formula & symmetry & case & method & remark & result & measured \\
\hline
HfSnS$_{4}$ & P3m1, trigonal & - & LDA & - & mean atomic volume 21.4 A^3/atom & - \\
CoAgAl$_{2}$ & P4/mmm, tetragonal & in the ferromagnetic phase & r2SCAN & - & enthalpy of formation -0.30 eV per atom & - \\
GeSi$_{3}$O$_{8}$ & C2/m, monoclinic & - & PBE0 & - & calculated energy gap 6.73 eV & - \\
WSSe & - & 2D sheet & MS2 & - & conduction band minimum below the vacuum level 3.87 eV & - \\
GeSn$_{3}$Si$_{2}$N$_{8}$ & C2, monoclinic & (001) biaxial strain, ε = -0.75% & PBEsol & - & longest Sn bond length in the first coordination shell 2.072 angstrom; relative change in the (001) interplanar spacing 0.344 % & - \\
ZrNbN$_{2}$ & P$\bar{6}$m2, hexagonal & +4.5% [11$\bar{2}$0] uniaxial strain & PBE & without LO-TO splitting & highest-frequency Γ mode without LO–TO splitting 621 cm⁻¹ & - \\
CsLiMn3O6 & C2 & - & HSEsol & - & magnetic moment per atom 0.27 μ_B/atom & - \\
CeNO$_{4}$ & I4$_{1}$/amd, tetragonal & - & SevenNet-l3i5 (machine-learned potential) & - & mean atomic volume 12.0 A^3/atom & - \\
KPdS$_{6}$I & P312, trigonal & - & PBEsol & - & mean atomic volume 26.7 A^3/atom & - \\
Co$_{2}$NiSi$_{6}$ & I4/mmm, tetragonal & (110) biaxial strain, ε = +0.8% & PET-OMAD-S (machine-learned potential) & - & mean atomic volume 12.7 A^3/atom & - \\
MgMnOSe & Pm & -1% biaxial strain in the (010) plane & PBE & - & mean atomic volume 15.2 A^3/atom & - \\
TiTaCSi & R3m & at 4.5 GPa & SevenNet-l3i5 (machine-learned potential) & - & mean atomic volume 13.0 A^3/atom & - \\
CaGaSnH & P3m1, trigonal & - & MACE-MPA-0 (machine-learned potential) & - & lowest ω$_{opt}$(Γ) (< 0 if imaginary) 125.0 cm⁻¹ & - \\
BiTaO$_{4}$ (bismuth tantalate) & Cmc2$_{1}$, orthorhombic & +1.5% [100] uniaxial strain & SevenNet-l3i5+D3(BJ) (machine-learned potential) & - & strain-induced change in total energy 3.252 meV atom⁻¹; uniaxial stress σ (positive in tension) 4.952 GPa & - \\
Li$_{3}$TaNb$_{2}$O$_{9}$ & Cm, monoclinic & - & PBEsol & - & reciprocal of the direction-averaged inverse hole effective mass 1.629 m_0 & - \\
berlinite (AlPO4) & P3121 & - & PET-OMat-S (machine-learned potential) & - & mean atomic volume 13.7 A^3/atom & volume 12.88 Å³/atom (298 K, diffraction) \\
W$_{3}$MoSe$_{4}$Te$_{4}$ & Pmm2, orthorhombic & -3% [001] uniaxial strain & PBE+D3(BJ) & - & longest W bond length in the first coordination shell 2.709 angstrom; average Poisson strain 0.623 % & - \\
Hf$_{2}$ZrTiO$_{8}$ & Pm, monoclinic & (001) biaxial strain, ε = -1.6% & PET-MAD-S 1.6 (machine-learned potential) & - & mean atomic volume 11.1 A^3/atom & - \\
TlAu$_{3}$S$_{2}$ & C2/m, monoclinic & - & r2SCAN & - & enthalpy of formation -0.12 eV per atom & - \\
hexagonal-diamond Ge & P63/mmc & -3% biaxial strain in the (0001) plane, other dimensions held & Tersoff (force field) & - & lowest ω$_{opt}$(Γ) (< 0 if imaginary) 116.6 cm⁻¹ & - \\
cubic perovskite calcium manganate & - & at a pressure of 7.5 GPa & PBEsol & - & mean atomic volume 9.8 A^3/atom & - \\
CoNiGe2 & P21 & - & PBEsol & - & near-Fermi-level density of states (DOS, window half-width ≈ 0.2 eV) 0.508 states/eV per atom & - \\
Mo$_{2}$S$_{3}$ (dimolybdenum trisulfide) & P2$_{1}$/m, monoclinic & (100)-plane biaxial strain: +2.4%, cell clamped out of plane & PET-OMat-S (machine-learned potential) & - & strain-induced change in total energy 11.20 meV atom⁻¹; average in-plane stress (tensile positive) 4.245 GPa & - \\
HfGeO$_{4}$ (hafnium germanate) & Cmmm, orthorhombic & in the HfSiO$_{4}$ lattice & LDA & - & CBM effective mass 0.40 m_0 & - \\